Computed values

Task: estimate the PBEsol result for rock-salt lanthanum phosphide in Fm-3m, cubic.
Answer: density 5.272 g/cm³, mean distance to the nearest neighbour 2.991 Å, lattice constant a 5.982 Å and mean distance from the P site to its 6 nearest neighbours 2.991 Å
Measurements on LaP (Fm-3m) find a density of 5.18 g/cm³ (cubic) and a = 6.02 Å (cubic).

Q: What does PBE give for Cd5Ag5Sr2 in P-6m2, hexagonal?
A: The density is 7.361 g/cm³, the mean distance to the nearest neighbour is 2.979 Å, the lattice constant a is 5.935 Å, the lattice constant c is 9.441 Å and the mean distance from the Ag site to its first shell of neighbours is 2.915 Å.

Task: estimate the PBE result for ZrNbP in Pnma, orthorhombic.
Answer: density 6.794 g/cm³, mean distance to the nearest neighbour 2.622 Å, lattice constant a 6.779 Å, lattice constant b 3.489 Å, lattice constant c 8.891 Å and mean distance from the Zr site to its 12 nearest neighbours 2.965 Å
Experimentally, it has a = 6.886, b = 3.571, c = 8.337 Å (diffraction, on the paper's own axes).

Q: What does PBE+D3(BJ) give for TiSnS4 in P2/m?
A: The density is 3.982 g/cm³, the mean distance to the nearest neighbour is 2.467 Å, the lattice constant a is 5.586 Å, the lattice constant b is 3.524 Å, the lattice constant c is 6.247 Å and the β of the conventional cell is 91.15 °.

Task: estimate the PBEsol result for cubic perovskite potassium nickel trifluoride (+1.6% biaxial strain in the (001) plane) (remark: doubtful).
Answer: density 4.075 g/cm³, mean distance to the nearest neighbour 2.146 Å, shortest distance from K to its first shell of neighbours 2.803 Å, longest distance from K to its first shell of neighbours 2.840 Å and strain normal to the (001) plane -1.087 %
In experiments on unstrained KNiF3 (perovskite, Pm-3m), the density is 3.99 g/cm³.

Task: estimate the rev-vdW-DF2 result for ordered Ge0.5Sn0.5O in P4/nmm, tetragonal.
Answer: density 5.749 g/cm³, mean distance to the nearest neighbour 2.143 Å, lattice constant a 3.730 Å, lattice constant c 9.275 Å and mean distance from the Ge site to its 4 nearest neighbours 2.118 Å

Task: estimate the PBE result for BiCuS2 in R3m, rhombohedral.
Answer: density 5.797 g/cm³, mean distance to the nearest neighbour 2.445 Å, lattice constant a 3.995 Å, lattice constant c 20.93 Å and mean distance from the S site to its first shell of neighbours 2.530 Å
As measured, BiCuS2 (emplectite, Pnma) has a density of 6.38 g/cm³ (298 K).

Task: estimate the rVV10 result for WMoBi2Cl2 in P-6m2.
Answer: density 9.156 g/cm³, mean distance to the nearest neighbour 2.770 Å, lattice constant a 3.302 Å, lattice constant c 14.76 Å and mean distance from the Bi site to its 3 nearest neighbours 2.956 Å

Task: estimate the PBE result for LaYbTi2O6 in P4/mmm.
Answer: density 7.023 g/cm³, mean distance to the nearest neighbour 2.105 Å, lattice constant a 3.905 Å, lattice constant c 7.808 Å and mean distance from the Yb site to its 12 nearest neighbours 2.767 Å

Q: What does PBEsol give for Ti3PtSi4 in Amm2, orthorhombic?
A: The density is 6.566 g/cm³, the mean distance to the nearest neighbour is 2.561 Å, the lattice constant a is 3.358 Å, the lattice constant b is 6.246 Å, the lattice constant c is 10.88 Å and the mean distance from the Ti site to its first shell of neighbours is 2.712 Å.

Task: estimate the r2SCAN result for lanthanum copper oxytelluride in P4/nmm, tetragonal.
Answer: density 7.029 g/cm³, mean distance to the nearest neighbour 2.524 Å, lattice constant a 4.176 Å, lattice constant c 9.377 Å and mean distance from the Te site to its 4 nearest neighbours 2.648 Å
Experiment gives it a = 4.178 Å (single crystal, 153 K, single-crystal X-ray diffraction).

Task: estimate the rev-vdW-DF2 result for Sc2Ge2Te5 in P3m1, trigonal (P3m1 order with 14% unlike pairs).
Answer: density 5.715 g/cm³, mean distance to the nearest neighbour 2.850 Å, lattice constant a 4.082 Å and lattice constant c 35.16 Å